First-principles data

TiAl3-type TaPd<sub>3</sub> was studied in r2SCAN, where its imaginary part of the interband dielectric function at 0.5 eV equals 1.2, its imaginary part of the interband dielectric function at 0.75 eV equals 7.9, its imaginary part of the interband dielectric function at 1 eV equals 11, its imaginary part of the interband dielectric function at 1.25 eV equals 16, its imaginary part of the interband dielectric function at 1.5 eV equals 21 and its imaginary part of the interband dielectric function at 2 eV equals 25.

barium indium lead hydride (BaInPbH) [P3m1, trigonal] was studied in r2SCAN+rVV10, where its electron DOS mass m<sub>de</sub> equals 0.049 m₀, its conduction band effective density of states N<sub>c</sub> at room temperature equals 2.7e+17 cm^-3, its gap to the next-higher conduction band equals 1.12 eV, its hole eff. mass equals 0.14 m₀, its hole DOS effective mass equals 0.30 m₀ and its effective density of states for holes at room temperature equals 4e+18 cm^-3.

Within r2SCAN+rVV10, K<sub>2</sub>OsO<sub>2</sub>Br<sub>4</sub> [I4/mmm, tetragonal] is found to have a mean Bader effective charge Q<sub>B</sub> of K of 0.86 e, a mean Bader effective charge Q<sub>B</sub> of Os of 1.90 e, a mean Bader effective charge Q<sub>B</sub> of O of -0.81 e and a mean Bader effective charge Q<sub>B</sub> of Br of -0.50 e.

beryllium telluride [P-3m1, trigonal] was studied in r2SCAN+rVV10, where its EFG tensor eigenvalue V<sub>zz</sub> for Be equals 0.057 ×10²¹ V/m², its asymmetry parameter η of the Be EFG tensor equals 0.00, its magnitude of C<sub>Q</sub>(Be) equals 0.073 MHz, its highest pure quadrupole resonance frequency of beryllium equals 0.036 MHz, its EFG tensor eigenvalue V<sub>zz</sub> for Te equals 2.81 ×10²¹ V/m² and its asymmetry parameter η of the Te EFG tensor equals 0.00.

tetragonal praseodymium orthovanadate [I4<sub>1</sub>/amd, tetragonal] was studied in GW (G₀W₀@r2SCAN) (remark: 4f levels left out), where its calculated minimum direct energy gap equals 5.27 eV, its VBM quasiparticle weight Z equals 0.75 and its Z factor at the conduction band edge equals 0.77. In experiments on it, the band gap is 3.06 eV (optical absorption).

praseodymium titanium antimonide (Pr<sub>3</sub>TiSb<sub>5</sub>) [P6<sub>3</sub>/mcm, hexagonal] was studied in r2SCAN+rVV10, where its volume equals 27 A^3/atom. Measurements on it find a volume of 26.33 Å³/atom (295 K, diffraction).

Within r2SCAN+U, copper iron rhodium oxide (CuFeRhO<sub>4</sub>) [P4<sub>1</sub>22, tetragonal] is found to have a 3d-projected electron count per Cu site in the occupied bands of 9.3, an occupied Cu 3d band center relative to the valence band maximum of -3.88 eV, a 3d-projected electron count per Fe site in the occupied bands of 5.7, an occupied Fe 3d band center relative to the valence band maximum of -6.73 eV, a 4d-projected electron count per Rh site in the occupied bands of 7.3 and an occupied Rh 4d band center relative to the valence band maximum of -2.59 eV.

scandium nickel germanide (ScNiGe<sub>2</sub>) [Immm, orthorhombic] was studied in r2SCAN (remark: metallic, and in good metals electrons carry most of the heat), where its ratio of bulk to shear moduli (K/G) equals 2.20, its longitudinal wave speed c<sub>L</sub> equals 5.46 km s⁻¹, its transverse sound velocity equals 2.91 km s⁻¹, its mean sound velocity v<sub>m</sub> equals 3.25 km s⁻¹, its θ<sub>Debye</sub> equals 383 K and its glass limit of κ<sub>lat</sub> equals 0.98 W/m·K.

Within r2SCAN+rVV10, Tl<sub>2</sub>GeSe<sub>2</sub>S [C2/m, monoclinic] is found to have a 6s-projected electron count per Tl site in the occupied bands of 1.9, an occupied Tl 6s band center relative to the valence band maximum of -4.35 eV, a 6p-projected electron count per Tl site in the occupied bands of 0.9, a 4s-projected electron count per Ge site in the occupied bands of 1.2, an occupied Ge 4s band center relative to the valence band maximum of -9.80 eV and a 4p-projected electron count per Ge site in the occupied bands of 2.2.

potassium mercury uranium chloride (K<sub>2</sub>HgUCl<sub>6</sub>) [R3, rhombohedral] was studied in r2SCAN+U, where its ΔE<sub>hull</sub> equals 55 meV per atom and its ρ<sub>calc</sub> equals 3.22 g/cm^3.

niobium ruthenium germanide (Nb<sub>4</sub>Ru<sub>7</sub>Ge<sub>6</sub>) [Im-3m, cubic] was studied in r2SCAN, where its imaginary part of the interband dielectric function at 0.5 eV equals 31, its imaginary part of the interband dielectric function at 0.75 eV equals 44, its imaginary part of the interband dielectric function at 1 eV equals 30, its imaginary part of the interband dielectric function at 1.25 eV equals 34, its imaginary part of the interband dielectric function at 1.5 eV equals 39 and its imaginary part of the interband dielectric function at 2 eV equals 38.

Cs3H2I3 [P-1] was studied in r2SCAN+rVV10 shifted to the HSE06 gap, where its photon energy at which the direct absorption coefficient reaches 1 μm⁻¹ equals 5.07 eV, its calculated absorption onset relative to the band gap equals 0.18 eV, its photon energy at which the direct absorption coefficient reaches 10 μm⁻¹ equals 5.52 eV, its optical absorption coefficient for vertical transitions at a wavelength of 589 nm equals 0.00 per μm and its η<sub>max</sub> of an ideal 0.5 μm thick solar cell (direct transitions only) equals 0.0 %.

the Fe-Ru-Al compound FeRuAl<sub>2</sub> [P2/m, monoclinic] was studied in r2SCAN, where its elastic shear modulus equals 97.7 GPa, its modulus of elasticity equals 244 GPa, its Poisson's ratio σ equals 0.25, its ρ<sub>calc</sub> equals 6.72 g/cm^3, its K equals 159 GPa and its A^U equals 0.36.

Within r2SCAN, RbH<sub>3</sub>Cl<sub>4</sub> [R-3c, rhombohedral] is found to have a ΔE<sub>hull</sub> of 0.0 meV per atom, a cohesive energy (E<sub>coh</sub>) of 2.64 eV atom⁻¹ and a ρ<sub>calc</sub> of 2.06 g/cm^3.

Within r2SCAN, Sr4Pd4O11 [Pm] is found to have an energy offset between the first and second valence bands of 0.03 eV.

Within r2SCAN+U, BaCe2O4 [Pnma] is found to have a ratio of bulk to shear moduli (K/G) of 2.13, a longitudinal wave speed c<sub>L</sub> of 4.91 km s⁻¹, a transverse sound velocity of 2.64 km s⁻¹, a mean sound velocity v<sub>m</sub> of 2.95 km s⁻¹, a θ<sub>Debye</sub> of 338 K and a glass limit of κ<sub>lat</sub> of 0.84 W/m·K.

barium bismuth selenide (Ba<sub>3</sub>Bi<sub>2</sub>Se<sub>6</sub>) [C2/m, monoclinic] was studied in r2SCAN+rVV10, where its compression modulus equals 42 GPa.

ordered V<sub>3</sub>In<sub>0.25</sub>Al<sub>0.75</sub> [Pmmm, orthorhombic] was studied in r2SCAN, where its ρλ along the worst axis equals 25.4 ×10⁻¹⁶ Ω m².

Within r2SCAN, Ce2Ir3Ge5 [Ibam] is found to have a largest sphere-integrated spin magnetic moment of 0.84 μB and an altermagnetic stabilisation energy, min E<sub>other</sub> − min E<sub>AM</sub> of -4.7 meV per magnetic atom.

Within r2SCAN, potassium thallium chromium oxide (K<sub>3</sub>TlCr<sub>2</sub>O<sub>8</sub>) [P-3m1, trigonal] is found to have a 3d-projected electron count per Cr site in the occupied bands of 3.9, an occupied Cr 3d band center relative to the valence band maximum of -3.85 eV, a 2p-projected electron count per O site in the occupied bands of 4.8 and an occupied O 2p band center relative to the valence band maximum of -2.28 eV.

C<sub>13</sub>H<sub>16</sub>N<sub>4</sub>PtS<sub>4</sub> [P-1, triclinic] was studied in r2SCAN+rVV10, where its calculated energy band gap equals 0.2 eV.

the La-Au-Ga compound La<sub>6</sub>AuGa [I4/mmm, tetragonal] was studied in r2SCAN, where its volume equals 31 A^3/atom.

gold monosulfide [C2/m, monoclinic] was studied in r2SCAN+rVV10, where its elastic constant C<sub>11</sub> equals 35.1 GPa, its elastic constant C<sub>12</sub> equals 17.8 GPa, its elastic constant C<sub>13</sub> equals 28.3 GPa, its elastic constant C<sub>22</sub> equals 124 GPa, its elastic constant C<sub>23</sub> equals 28.8 GPa and its elastic constant C<sub>33</sub> equals 51.7 GPa.

Within r2SCAN, the Sc-Pd-Au compound ScPdAu<sub>6</sub> [C2/m, monoclinic] is found to have an interband ε<sub>2</sub> averaged over 800–2500 nm of 37.